First-principles data

| compound | space group | system | expt. | theory | calculated E_g [eV] |
|---|---|---|---|---|---|
| (100)-oriented trirutile NiO6Sb2 surface | - | 9.3 Å film | NiO6Sb2 (tetragonal trirutile, P42/mnm): band gap 3.2 eV (powder, nanostructure, UV-vis absorption) | PBEsol+DMFT | 2.16 |
| GaP | R-3m | (0001) surface, 19.1 Å film | GaP (F-43m): band gap 2.25 eV (p-type) | PBEsol+D3 | 0.00 |
| (10-10)-oriented hexagonal AsCaCu surface | P-62m | 11.7 Å film | - | HSE06 hybrid DFT | 0.44 |
| (110)-oriented tetragonal Cd2PoS surface | I-42d | 6.7 Å film | - | HSE06 hybrid DFT | 1.97 |